First-principles data

crystal	symmetry	system	method	calculated direct gap Eg^dir [eV]	experimental value
wurtz-stannite Cu2ZnSiS4	-	-	vdW-DF2	0.83	smallest direct gap 3.32 eV (wurtz-stannite, 300 K)
Pb4V2O4(Se2O5)(SeO3)4	Fdd2, no. 43	-	HSE06	3.78	-
CsNO3	P31	-	HSEsol	5.59	-
ZnCo2O4	Fd-3m, no. 227	lattice parameters and atomic positions from r2SCAN+U	TASK	1.59	ZnCo2O4 (Fd-3m): band gap 1.3 eV (film, x-ray photoemission and absorption with optical spectroscopy)